formula  space group  case  method  volume [Å³/atom]  measured
Rb$_{4}$Pd$_{3}$Ni$_{3}$S$_{8}$  C2  -  r²SCAN  23.7  -
Hf$_{2}$ZrTiO$_{8}$  Pm  biaxial ε$_{∥}$ = +4.5%, (010) plane  SevenNet-0+D3(BJ) (machine-learned potential)  11.9  -
CsCl-type BeNi  -  biaxial ε$_{∥}$ = +1.6%, (001) plane  LAK  9.1  -
gamma′-Fe4C  Pm-3m  -  PET-OMat-S (machine-learned potential)  10.6  -
Y$_{2}$GeMoS$_{8}$  I$\bar{4}$m2  biaxial ε$_{∥}$ = -1%, (001) plane  PBEsol  23.9  -
γ-Ca$_{2}$SiO$_{4}$  -  biaxial ε$_{∥}$ = -1.5%, (001) plane  PBEsol  13.4  unstrained Ca2SiO4 (Pnma): volume 13.81 Å³/atom (diffraction)
sphalerite-type CdTe  -  -  PBEsol  34.4  volume 34.01 Å³/atom (diffraction)
ordered In$_{0.5}$Ga$_{0.5}$S  R3m  -  PBE+D3(BJ)  23.7  -